DFT results

When intermetallic Ru₃Ga (I4/mmm) is calculated with PBEsol, the heat of formation is 0.0 eV/atom. When a (100)-oriented intermetallic LaCu₂Sn₂ surface (P4/nmm) (film thickness 4.5 Å) is calculated with PBE+D3(BJ) (remark: doubtful), the electronic density of states near the Fermi level (within about 0.2 eV) is 0.371 states/eV per atom. We ran PBEsol on FePdSi4 (R-3m) and found that its electronic density of states near the Fermi level (within about 0.4 eV) is 0.403 states/eV per atom. When Sc2YInO6 (R3) is calculated with r2SCAN, the bulk modulus is 172 GPa. We ran HSE06 on the As_Se defect in CdZnSeTe (Pmm2) (site fraction 1/8) and found that its theoretical largest spacing between adjacent energy levels near the Fermi level is 1.014 eV, its theoretical energy of the lowest unoccupied state relative to the highest occupied state is 0.098 eV and its largest single-site spin moment (m_max) is 0.064 μB. When a (001)-oriented epsilon-FeSi surface (film thickness 6.6 Å) is calculated with PBE (remark: doubtful: it includes the strain energy of another functional's geometry), the surface energy σ is 2.4 J/m2. We ran PBE+D3(BJ) on the (100) surface of Ag3PS4 (Pmn21) (7.5 Å film) and found that its CBM depth below vacuum is 3.7 eV. We ran PBE on the hafnium zirconium titanium nitride HfZrTi₂N₄ (I4̄m2) and found that its unit-cell parameter a is 4.434 angstrom and its c lattice constant is 8.843 angstrom. We ran RPBE on intermetallic PtCu₃Al₈ (C222) and found that its electronic density of states near the Fermi level (within about 0.4 eV) is 0.365 states/eV per atom. When a sheet of SiC (P-6m2) (2 layers) is calculated with HSE06@PBE, the theoretical E_g^dir is 3.009 eV. In the lab, bulk SiC (cubic, F-43m) shows a smallest direct gap of 6.0 eV (300 K). When the neutral Se_Sn defect (site 1 of 2) in SnSSe (P3m1) (24-site supercell) is calculated with r2SCAN0, the theoretical largest spacing between adjacent energy levels near the Fermi level is 2.235 eV and the theoretical energy of the lowest unoccupied state relative to the highest occupied state is 2.235 eV. As measured, SnSSe (alloy, P-3m1) has a band gap of 1.59 eV (nanostructure, diffuse reflectance). When the neutral V_O defect (next to 2 Mg and 2 Pt) in magnesium platinum oxide Mg₂PtO₄ (Imma) (vs. pure elements, 28 atoms/cell) is calculated with SevenNet-0 (machine-learned potential), the defect formation enthalpy ΔH_f is 2.9 eV. When the (001) surface of ruthenium palladium nickel germanide RuPd₂NiGe₂ (P4̄m2) (film thickness 13.0 Å) is calculated with LDA (remark: doubtful: it includes the strain energy of another functional's geometry), the surface energy σ is 1.6 J/m2. When the iron aluminum fluoride FeAl₂F₉ (P3̄m1) is calculated with PBE, the V/N is 13 A^3/atom. When a (001)-oriented β-Li₂SO₄ surface (film thickness 7.9 Å) is calculated with LDA, the ionization potential (IP) is 7.2 eV. We ran HSE06 on ScSbSe₂Te (R3m) and found that its theoretical E_g^dir is 0.775 eV. We ran PBEsol on the hafnium titanium nitride Hf₄TiN₅ (I4/mmm) and found that its unit-cell parameter a is 3.149 angstrom and its c lattice constant is 22.30 angstrom. When Mn substituting for Zn in MgZn2O3 (Imm2) (1 in 10) is calculated with PBE, the unit-cell parameter a is 3.282 angstrom, the length of lattice vector b is 9.815 angstrom, the c lattice constant is 4.608 angstrom, the average of the 4 shortest interatomic distances from the doping site is 2.049 angstrom and the ΔV_atom/V_atom is 0.518 %. When a (001)-oriented NaCl-type LiF surface (film thickness 5.9 Å) is calculated with HSE06+D3(BJ), the CBM depth below vacuum is 0.9 eV. In the lab, LiF (Fm-3m) shows an electron affinity of 1 eV (nanostructure, 15 nm nanocrystalline film on Si(001), not epitaxial, (e). We ran PBE on a (0001)-oriented β-Ge₃N₄ surface (film thickness 6.2 Å) and found that its CBM depth below vacuum is 5.1 eV. We ran PBE on the (100) surface of orthorhombic ZnGeN2 (Pna21) (8.2 Å film) and found that its theoretical E_g^dir is 1.340 eV. When bulk ZnGeN2 (orthorhombic, Pna21) is measured, the band gap is 3.3 eV (direct). When the (112̄0) surface of hafnium titanium nitride HfTiN₂ (P6̄m2) (film thickness 6.1 Å) is calculated with PBEsol, the electronic density of states near the Fermi level (within about 0.2 eV) is 0.662 states/eV per atom. We ran r2SCAN on the sodium iron oxide Na₂FeO₄ (Cmcm) and found that its largest single-site spin moment (m_max) is 1.300 μB. When the Br_Te defect (6-fold site) in SnSb₂Te₄ (R3̄m) (site fraction 1/16) is calculated with rev-vdW-DF2, the unit-cell parameter a is 4.388 angstrom, the c lattice constant is 41.23 angstrom, the average of the 6 shortest interatomic distances from the doping site is 3.225 angstrom and the ΔV_atom/V_atom is 0.446 %.